Computed values

Q: What does HSE06 give for a (001)-oriented AlMo4S8 surface [I-4m2] (film 4.8 angstroms in thickness)?
A: The net moment is 0.08 μB/atom.

Task: estimate the PET-OMat-S (machine-learned potential) result for CaYAuAg [F-43m].
Answer: energy of formation -0.58 eV/atom

Q: What does optB88-vdW give for ZnGeSbP [I2_12_12_1]?
A: The shear modulus (Hill average) is 31.12 GPa, the Young's modulus (Hill average) is 78.34 GPa, the highest zone-centre vibration of the computed cell is 304.1 cm⁻¹, the Poisson's ratio (Hill average) is 0.259, the longitudinal speed of sound in a polycrystal is 4.473 km/s and the transverse speed of sound in a polycrystal is 2.552 km/s.

Task: estimate the PET-MAD-S 1.6 (machine-learned potential) result for HgCuAgSiS4 [I-4].
Answer: elastic constant C44 28.95 GPa, Poisson's ratio (Hill average) 0.356, longitudinal speed of sound in a polycrystal 4.239 km/s, transverse speed of sound in a polycrystal 2.004 km/s and elastic Debye temperature 244.3 K

Q: What does r2SCAN give for a neutral O vacancy (next to 1 H) in H2CuFe2As2O10 [P-1] (34-atom cell) (remark: not the ground state; doubtful: the cells may be in different spin or electronic states, so their differences needn't come from the stated change)?
A: The net spin moment of the cell is 20 μB.

Q: What does DD-PBE0 give for a P_{N} center (next to 3 Al and 3 In) in AlInSc2N4 [R3m] (1/16 substitution)?
A: The calculated widest gap near the Fermi level is 1.498 eV and the calculated gap between filled and empty levels is 1.498 eV.

Task: estimate the HSE06 result for In2ZnPdIr2Ti3 [Amm2] (remark: doubtful: it includes the strain energy of another functional's geometry).
Answer: energy of formation -0.67 eV/atom

Q: What does HSE06 give for a neutral Bi_{As} center in BiCa2As [P4/mmm] (supercell size: 32 atoms)?
A: The density of states within about 0.4 eV of the Fermi level is 0.298 states/eV per atom.

Q: What does r2SCAN give for InAu3 [Pmmn]?
A: The volume is 18.4 Å³/atom.
Experimentally, it has a volume of 17.98 Å³/atom (diffraction).

Task: estimate the PBEsol result for the (100) surface of LaPt2Zn2 [I4/mmm] (6.0 Å film) (remark: doubtful).
Answer: density of states within about 0.2 eV of the Fermi level 0.341 states/eV per atom

Task: estimate the PET-OMat-S (machine-learned potential) result for a neutral V_{Ti} center (next to 4 Cu, 2 Mo and 8 Ti) in Cu2MoTi5 [I4/mmm] (32-atom cell, μ_i = μ_i(pure element)).
Answer: defect formation energy 1.83 eV

Task: estimate the rVV10 result for an In_{Zr} center in TiZr3Se8 [R-3m] (1/6 substitution).
Answer: density of states within about 0.4 eV of the Fermi level 0.290 states/eV per atom

Q: What does HSE06 give for a (101)-oriented GaAuSe2 surface [I-42m] (film 10.3 angstroms in thickness)?
A: The ionization energy is 6.49 eV.

Task: estimate the HSE06 result for a neutral O_{i} center in VNb3Ta4C8 [P2/m] (supercell size: 32 atoms).
Answer: density of states within about 0.4 eV of the Fermi level 0.270 states/eV per atom

Task: estimate the HSE06 result for ReAgKBr6 [P312].
Answer: energy of formation -0.84 eV/atom

Task: estimate the PBEsol+U result for a neutral Li_{i} center in NiMg6O8 [Fm-3m] (supercell size: 60 atoms).
Answer: net spin moment of the cell 1 μB and largest spin moment on one atom 0.953 μB